When the (101) facet of Al4Zn4Mg5 [I4/m] (film 7.6 angstroms in thickness) is calculated with SOGGA, the work function φ is 3.89 eV.
We ran TPSS on neutral H in an interstitial position in AlCu2Ti3 [P4/mmm] (cell size N_atoms = 24) and found that its density of states N(E) averaged over approximately E_F ± 0.4 eV is 1.004 states/eV per atom.
In the lab, undoped Sr2TiO4 (I4/mmm) shows a band gap of 3.5 eV (powder, UV-Vis against BaSO4). When Na on the Sr site in Ruddlesden-Popper strontium orthotitanate [I4/mmm] (on 1 of 10 sublattice sites) is calculated with HSE, the calculated max. energy gap near E_F is 3.117 eV, the calculated E_LUMO − E_HOMO is 0.000 eV, the total spin magnetic moment of the cell is 0.995 μB and the largest on-site spin moment is 0.170 μB.
When TaWAs3 [C2/m] is calculated with r²SCAN, the atomic volume is 18.3 Å^3/atom.
We ran HSE on the (110) facet of PdNbTiHf [P4mm] (film 4.6 angstroms in thickness) and found that its density of states N(E) averaged over approximately E_F ± 0.2 eV is 0.597 states/eV per atom.
We ran PET-OMAD-S (machine-learned potential) on the (001) facet of CaLiAs [Pnma] (film 15.7 angstroms in thickness) and found that its surface formation energy is 0.81 J/m^2.
When a neutral Ta vacancy defect in FeTaAs [Pnma] (cell size N_atoms = 24) is calculated with r²SCAN, the average displacement of first-nearest-neighbor atoms away from the defect site is -0.045 Å and the maximum host-atom displacement is 0.289 Å.
We ran DD-r2SCANH on W on the Mo site (site 1 of 2) in silver lanthanum molybdate [I-4] (10% W substitution) and found that its calculated max. energy gap near E_F is 5.138 eV and its calculated E_LUMO − E_HOMO is 5.138 eV.
When pyrite-type palladium diselenide is calculated with WC, the density of states N(E) averaged over approximately E_F ± 0.4 eV is 0.574 states/eV per atom.
When Mn on the Al site (site 2 of 3) in Al3Ga4N7 [Cm] (11.1% Mn substitution) is calculated with HSE, the calculated max. energy gap near E_F is 1.668 eV, the calculated E_LUMO − E_HOMO is 1.668 eV, the total spin magnetic moment of the cell is 4 μB and the largest on-site spin moment is 3.429 μB.
When the (001) facet of WTiO3 [C2/m] (film 13.3 angstroms in thickness) is calculated with r2SCAN+D3(BJ), the density of states N(E) averaged over approximately E_F ± 0.2 eV is 0.583 states/eV per atom.
When Ga on the Zn site in AlZnCu4 [C2/m] (on 1 of 6 sublattice sites) is calculated with vdW-DF2 (remark: doubtful), the density of states N(E) averaged over approximately E_F ± 0.4 eV is 0.259 states/eV per atom.
When K2CsI2Br [Cmmm] is calculated with HSE, the formation enthalpy is -1.75 eV atom⁻¹.
We ran r2SCAN+rVV10 on the (11-20) surface of Sc2Ag2C [R-3m] (9.7 Å film) and found that its surface formation energy is 1.56 J/m^2.
When Fe3Mn13 [Amm2] is calculated with GGA-PBEsol (remark: doubtful), the spin polarization around the Fermi energy is -9.07 % and the largest on-site spin moment is 1.403 μB.
We ran rSCAN on a neutral Ir vacancy defect in cubic Laves phase Ir2Yb (24-atom supercell, Yb-rich conditions) (remark: doubtful: it includes the strain energy of another functional's geometry) and found that its energy of formation is 0.68 eV.
When the (11-20) surface of Ni2Ga2Al [P-3m1] (8.0 Å film) is calculated with TASK, the density of states N(E) averaged over approximately E_F ± 0.2 eV is 0.369 states/eV per atom.
When the (001) surface of ZnVO3 [P-1] (10.0 Å film) is calculated with HSE, the largest on-site spin moment is 0.801 μB.
We ran r²SCAN on a neutral Cd-on-Hg antisite (site 1 of 3) in MgCdHg6S8 [P-42m] (32-atom cell, from the pure elements) and found that its energy of formation is -1.19 eV.
When Mn3Rb2Se4 [Ibam] is calculated with HSE (remark: not the ground state), the calculated max. energy gap near E_F is 2.306 eV, the calculated E_LUMO − E_HOMO is 2.306 eV and the largest on-site spin moment is 4.564 μB.
When the (100) facet of Mo8V [I4/mmm] (film 9.3 angstroms in thickness) is calculated with SevenNet-0 (machine-learned potential), the surface formation energy is 3.06 J/m^2.
When Ru6TiHfC [F-43m] is calculated with TPSS, the density of states N(E) averaged over approximately E_F ± 0.4 eV is 0.978 states/eV per atom.
We ran LDA on a two-dimensional (2D) nanosheet of 1T-titanium disulfide (number of layers: 3) and found that its density of states N(E) averaged over approximately E_F ± 0.2 eV is 0.160 states/eV per atom.
We ran MS-B86bl on Sn2Ru [I4/mcm] and found that its density of states N(E) averaged over approximately E_F ± 0.2 eV is 0.656 states/eV per atom.